Computed values

Co3Ni2Pt (C2)
functional: r²SCAN
modulus of elasticity in shear: 85 GPa
tensile modulus: 226 GPa

pyrochlore Lu2Ti2O7 (Fd-3m)
functional: r²SCAN
ρ: 7.41 g cm⁻³
energy relative to competing phases: 19 meV per atom
cohesive energy per atom: 7.04 eV atom⁻¹
expt.: density 7290 kg/m³

tetragonal bismuth vanadium tetraoxide (I4$_1$/acd, #142)
functional: PBEsol
atomic volume: 14.0 A^3/atom
expt.: BiVO4 (Pbcn): volume 13.46 Å³/atom (diffraction)

FeGe (P63/mmc)
functional: r²SCAN
highest magnetic moment on any atom: 2.33 μB
spontaneous magnetization: 0.00 T
absolute value of the spin polarization at E$_F$: 0.00 %
lowest energy among non-FM spin configurations, referenced to FM: -27.3 meV per magnetic atom
expt.: FeGe (cubic B20, P213): saturation moment per atom 0.5 μB; FeGe (hexagonal, P6/mmm): ordered moment 1.67 μB (for Fe, 4.2 K)

monoclinic Li$_4$CuGa$_2$SbS$_8$ (Pc, #7), (120)-oriented surface
functional: r²SCAN+rVV10
γ$_{surf}$: 0.46 J m⁻²

orthorhombic platinum digermanide (Pnnm, #58)
functional: r²SCAN
ρ: 10.62 g cm⁻³
energy relative to competing phases: 16 meV per atom
cohesive energy per atom: 4.79 eV atom⁻¹
DOS(E$_F$): 0.34 per eV per atom

monoclinic Sr$_9$B$_8$O$_7$N$_{12}$ (Pm, #6)
functional: r²SCAN+rVV10
atomic volume: 13.7 A^3/atom

SiBCP (Pmm2)
functional: r²SCAN+rVV10
atomic volume: 11.0 A^3/atom

orthorhombic Mg$_3$SeS$_2$ (Immm, #71)
functional: r²SCAN+rVV10
atomic volume: 18.4 A^3/atom

trigonal PtTiS$_4$ (P$\bar{3}$m1, #164), (10$\bar{1}$6)-oriented surface
functional: r²SCAN+rVV10
γ$_{surf}$: 0.64 J m⁻²

rhombohedral Cs$_2$Li$_7$Sb$_3$ (R3m, #160)
functional: r²SCAN+rVV10
total magnetic moment per atom: 0.00 μB/atom

ilmenite-type cadmium metastannate
functional: r²SCAN
E$_{form}$: -1.64 eV atom⁻¹